Simulation summary

Compound, Symmetry, System, Theory, Result, experiment
lithium tantalum palladium sulfide Li3TaPd3S4, P-43m, -, r2SCAN, density 5.45 g/cm³; energy above competing phases 110 meV/atom; cohesive energy 4.26 eV/atom, -
Al4GeSe3, P-3m1, -, r2SCAN, volume 25 Å³/atom, -
osmium zinc gallium silicide Os4ZnGa6Si, P2, -, r2SCAN, calculated band gap 0.8 eV, -
RbLi2TaSi4O12, C2, -, r2SCAN, volume 12 Å³/atom, -
Fe5GaAl2, I4/mmm, (110) surface, r2SCAN, surface energy 1.7 J/m2, -
V3(BO3)2, Pnnm, -, HSE06, energy of formation -2.5 eV/atom, -
cesium lead indium bromide Cs6Pb5InBr18, P-1, (210) face, r2SCAN+rVV10, surface energy 0.2 J/m2, -
NaGeS2, P2/m, -, "derived from HSE06, and from the study of doping limits (r2SCAN, against HSE06's band edges)", span between the two doping limits 1.50 eV, -
AlSiCN, P3m1, -, HSE06, calculated least direct gap 5.36 eV, -
KAlSiO4, I-4, -, r2SCAN, hole self-trapping energy 0.80 eV; depth of the self-trapped hole's level 2.08 eV; depth of the level of a hole self-trapped on O 2.08 eV, -
Dy2Ge2O7, Fd-3m, -, r2SCAN, volume 11 Å³/atom, -
nickel platinum silicide NiPt3Si4, Pm, -, r2SCAN, energy of formation -0.6 eV/atom, -
FeCo2 intermetallic, Fmmm, -, r2SCAN, density 8.57 g/cm³; energy above competing phases 65 meV/atom; cohesive energy 4.79 eV/atom; states at Fermi level 0.77 per eV per atom, -
InS, P-3m1, -, r2SCAN+rVV10, volume 26 Å³/atom, InS (Pnnm): volume 23.29 Å³/atom (diffraction)
titanium tin tungsten oxide TiSnWO7, P2_1/c, -, r2SCAN+rVV10, shear modulus 53 GPa; Young's modulus 137 GPa, -
sodium holmium iridium germanide Na2Ho3Ir4Ge10, P4/mbm, face: (0 0 1), r2SCAN, mean surface energy of the equilibrium shape 1.15 J/m²; share of the equilibrium shape on its main form of face 22 %; flatness of the equilibrium shape 1.05; elongation of the equilibrium shape 1; sphericity of the equilibrium shape 0.97; formation energy of a 5 nm particle -0.408 eV per atom, -